{"formula": "Ba1 K1 Na1 Sn1", "sg": "No. 216", "xc": "optB88-vdW", "volume per atom [Å³ per atom]": 35}
{"formula": "Al1 Fe4 Si2 V1", "sg": "No. 166", "case": "-2.25% biaxial strain in the (10-10) plane", "xc": "r2SCAN+rVV10", "volume per atom [Å³ per atom]": 10}
{"formula": "Cu1 S2 Y1", "sg": "No. 156", "xc": "PBEsol", "volume per atom [Å³ per atom]": 20, "experiment": "Cu1 S2 Y1 (Pnma): volume 21.06 Å³/atom (diffraction)"}
{"formula": "Au4 Pt1 Rh4", "sg": "No. 139", "xc": "PET-OMat-S (machine-learned potential)", "Hill shear modulus [GPa]": 51.77, "VRH Young's modulus [GPa]": 141.3, "elastic constant C11 [GPa]": 259.1, "elastic constant C12 [GPa]": 114.4, "elastic constant C13 [GPa]": 150.4, "elastic constant C33 [GPa]": 219.9}
{"formula": "Cu1 Ir1 Rh1 Ti1", "sg": "No. 216", "xc": "PBEsol", "lowest ω_opt(Γ) (< 0 if imaginary) [1/cm]": 152.9}
{"formula": "HfNbGe2", "sg": "R-3m", "xc": "PET-MAD-S 1.6 (machine-learned potential)", "volume per atom [Å³ per atom]": 19}
{"formula": "Ba2PdAuP2", "sg": "P-6m2", "xc": "HSE06", "enthalpy of formation [eV atom⁻¹]": -1.0}
{"formula": "As1 Bi3 Y4", "sg": "No. 65", "xc": "PBEsol", "transverse wave speed c_T in a polycrystalline solid [km/s]": 2.189, "elastic Debye temperature θ_D [K]": 236.8}